First-principles data

Calculations on SnSSe (R3m) with DFT (PBE) yield a density of states within about 0.2 eV of the Fermi level of 0.322 states/eV per atom and a mean Fermi velocity of 5.703 10⁵ m/s.
With r2SCAN meta-GGA, we obtain for GeSi3O8 (C2) (at 16 GPa) a lowest optical phonon at the zone centre (negative if imaginary) of 82.34 cm⁻¹.
With r2SCAN meta-GGA, we obtain for Ta2CrB2 (P4/mbm) a formation energy of -0.72 eV/atom.
Calculations on MgZnO₂ (P3m1) with optB88-vdW yield a volume of 12.2 Å³/atom.
With r2SCAN meta-GGA, we obtain for In₂TeS (Cm) (remark: doubtful: it includes the strain energy of another functional's geometry) a formation energy of -0.52 eV/atom.
With PET-OMat-S (machine-learned potential), we obtain for WMoSi₄ (C2/m) (uniaxial [100] strain of -1%) an energy relative to the unstrained cell of 1.801 meV/atom and a uniaxial stress, positive in tension of -4.280 GPa.
Calculations on Ga₃AlN₂P₂ (P3m1) (+1% (112̄0) biaxial strain) with PET-OMat-S (machine-learned potential) yield a volume of 16.2 Å³/atom.
Calculations on RbCuVN₂ (P4̄m2) with DFT (PBE) (remark: doubtful: it includes the strain energy of another functional's geometry) yield a formation energy of -0.22 eV/atom.
With r2SCAN meta-GGA, we obtain for Zn₄GeSiO₈ (I4̄) a formation energy of -2.02 eV/atom.
With DFT-LDA, we obtain for BaPd₅ (P6/mmm) a density of states within about 0.2 eV of the Fermi level of 0.894 states/eV per atom.
With AM05, we obtain for NbN (P6₃/mmc) (fixed HfN cell) a density of states within about 0.2 eV of the Fermi level of 0.312 states/eV per atom.
Calculations on BaSrTi₂O₆ (Fm3̄m) (pressurized to 2.5 GPa) with DFT (PBE) yield a lattice constant a of 7.931 Å, a density of 5.547 g/cm³, a mean distance to the nearest neighbour of 2.147 Å, a shortest distance from Ba to its first shell of neighbours of 2.804 Å, a longest distance from Ba to its first shell of neighbours of 2.804 Å and a change in volume of -1.424 %.
With r2SCAN meta-GGA, we obtain for Ti₅NbN₆ (P3̄m1) (+2.25% [11̄00] uniaxial strain, lateral dimensions fixed) a density of states within about 0.4 eV of the Fermi level of 0.444 states/eV per atom, an energy relative to the unstrained cell of 7.470 meV/atom and a uniaxial stress, positive in tension of 11.03 GPa.
Experimentally, MnCo2Si (Heusler, Fm-3m) at ambient pressure has an ordered moment of 3.57 μB (for Mn). Calculations on Heusler MnCo₂Si (pressurized to 5 GPa) with DFT (PBEsol) yield a density of states within about 0.2 eV of the Fermi level of 0.297 states/eV per atom, a mean Fermi velocity of 5.230 10⁵ m/s, a spin polarisation near the Fermi level of 94.81 %, a largest spin moment on one atom of 2.915 μB, a Drude plasma energy (mean over directions) of 4.731 eV and a resistivity times mean free path, ρλ (mean over directions) of 12.59 10⁻¹⁶ Ω m².
With DFT-LDA, we obtain for cubic spinel CoFe₂O₄ (remark: doubtful: the run may have ended in a false, metastable or unconverged electronic or spin state) a density of states within about 0.4 eV of the Fermi level of 1.142 states/eV per atom, a spin polarisation near the Fermi level of -78.38 % and a largest spin moment on one atom of 2.118 μB.
With DFT (PBEsol), we obtain for Hf₅CN₄ (R3̄m) (+2% (0001) biaxial strain) (remark: doubtful) an energy relative to the unstrained cell of 14.29 meV/atom.
With DFT (PBE), we obtain for SiMo₄Ge₇ (Pm) a formation energy of -0.20 eV/atom.
With PET-MAD-S 1.6+D3(BJ) (machine-learned potential), we obtain for BeZnSeTe (Pmm2) (+1.2% biaxial strain in the (100) plane) a volume of 23.5 Å³/atom.
With DFT (PBE), we obtain for TiNb₄C₂N₃ (R3̄m) (pressurized to 7.5 GPa) a change in volume of -2.414 %.
With DFT (PBEsol), we obtain for BaPbN₂C₂S₂Cl₂ (Pm) (uniaxial [010] strain of -1.6%) an electron effective mass of 0.83 m_e.
Calculations on Sn₂CGe (P3m1) with DFT-LDA yield a density of states within about 0.2 eV of the Fermi level of 0.197 states/eV per atom.
Calculations on V₂MoRu (Fm3̄m) (pressurized to 1.5 GPa) with SCAN yield a density of states within about 0.2 eV of the Fermi level of 0.393 states/eV per atom.
Calculations on SrMgBr₄ (R3̄m) with PET-MAD-S 1.6 (machine-learned potential) yield a formation energy of -1.98 eV/atom.
With PBE0, we obtain for NaBaCeSbO₆ (F4̄3m) a calculated band gap of 4.77 eV.
Experiment gives unstrained BaZrO3 (Pm-3m) a volume of 14.73 Å³/atom (diffraction). With MACE-MPA-0+D3(BJ) (machine-learned potential), we obtain for cubic BaZrO₃ (+2% (110) biaxial strain) a volume of 15.6 Å³/atom.
With GFN1-xTB (tight binding), we obtain for PdNi₃Si₄ (Pm) (uniaxial [001] strain of +1.2%) (remark: doubtful: it relaxed to a cell whose proportions differ from the given one's by over 8%) a volume of 14.4 Å³/atom.
Experiment gives TiO2 (P42/mnm) a volume of 10.39 Å³/atom (diffraction). Calculations on rutile TiO₂ with PET-OMAD-S+D3(BJ) (machine-learned potential) yield a volume of 10.2 Å³/atom.
With DFT-LDA, we obtain for ZrNbSi₂ (Pmmm) (fixed ZrHfSi₂ cell) a density of states within about 0.2 eV of the Fermi level of 0.596 states/eV per atom and a mean Fermi velocity of 4.872 10⁵ m/s.
As measured, unstrained AlSb (F-43m) has a band gap of 1.6 eV (300 K). With GW (G0W0@PBE), we obtain for zinc-blende AlSb (-2.4% (001) biaxial strain) a calculated band gap of 1.52 eV.
Calculations on In3GaSe2S2 (R3m) (+1.6% biaxial strain in the (0001) plane) with rev-vdW-DF2 yield a volume of 27.4 Å³/atom.
With DFT (PBE), we obtain for CrMoN₂ (P3̄m1) (62% unlike-species pairs, P3̄m1 ordering) (remark: doubtful) a largest spin moment on one atom of 0.647 μB.
With revPBE, we obtain for CdHgS₂ (R3m) (-2.4% (0001) biaxial strain) a calculated smallest direct gap of 0.276 eV.